Computed values

[HSE06] barium magnesium tin silicide BaMg4Sn2Si (#123), same cell size and shape as BaMg4Ge2Si: calculated band gap = 0.00 eV
[r2SCAN] BBiS4Sr (#12), biaxially strained by -1.2% in the (100) plane: lowest optical phonon frequency at Γ (imaginary shown as negative) = 14.49 1/cm, relative permittivity ε_r (electronic contribution, averaged over directions) = 6.246, n_∞ (orientational average) = 2.499
[PBEsol] AlGa3P2Sb2 (C2), -3% biaxial strain in the (100) plane, other dimensions held (remark: without LO-TO splitting): highest Γ-point phonon frequency = 459 1/cm
[PET-MAD-S 1.6 (machine-learned potential)] AsBaSb (#38), under 1.5 GPa: atomic volume = 31.3 Å³/atom
[PBEsol] erbium iron silicide ErFe2Si2 (#139), +2% biaxial strain in (001), no Poisson relaxation: mean distance to the closest neighbouring atom = 2.427 Å, minimum distance from Fe to its nearest neighbors = 2.263 Å, maximum first-shell bond length around iron = 2.263 Å
[r2SCAN] CdPb3Te4 (Pmm2): density = 7.624 g/cm3, mean distance to the closest neighbouring atom = 3.067 Å, cell parameter a = 4.599 Å, b-axis length = 12.73 Å, c lattice constant = 4.630 Å, average Pb-site bond length (4 nearest neighbors) = 3.210 Å
[LDA] TiIrGeSi (Cmmm), on the lattice of RuIrGeSi: density of electronic states g(E) within roughly 0.2 eV on either side of the Fermi level = 0.709 states/eV per atom
[LAK] MgHfPd2 (Fm-3m): atomic volume = 17.7 Å³/atom
[r2SCAN] Mg3Cd2ZnS6 (P3m1): atomic volume = 23.1 Å³/atom
[HSE03] Ba-Au compound BaAu (#194): atomic volume = 35.7 Å³/atom; vs measured: BaAu (Pnma): volume 32.83 Å³/atom (diffraction)
[HSE06+D3(BJ)] As4S5 (P21/m): calculated band gap = 2.37 eV
[r2SCAN] Ge2PbSi (#12) (remark: without LO-TO splitting): highest Γ-point phonon frequency = 375 1/cm
[mTASK] BrI3InKRb2 (#6) (remark: doubtful): hole conductivity effective mass (directional harmonic mean) = 2.183 m_e
[PET-OMAD-S (machine-learned potential)] platinum aluminum germanide Pt4AlGe3 (#6): bulk modulus K = 158 GPa
[PBEsol] At3Ca5P3Sr (#8): hole conductivity effective mass (directional harmonic mean) = 0.514 m_e, Voigt–Reuss–Hill shear modulus = 21.45 GPa, aggregate Young's modulus Y (VRH) = 53.41 GPa, highest zone-center phonon frequency of the computed cell = 265.2 1/cm, E_mix (ref. Sr2PAt and Ca2PAt, both R-3m) = 3.776 meV/atom, VRH Poisson's ratio = 0.245
[r2SCAN] fergusonite LaNbO4 (C2/c), +1.6% uniaxial strain along [001], other dimensions held: static dielectric constant ε_0 = 22.4; vs measured: unstrained LaNbO4 (C2/c): static permittivity 20 (ceramic, microwave frequency)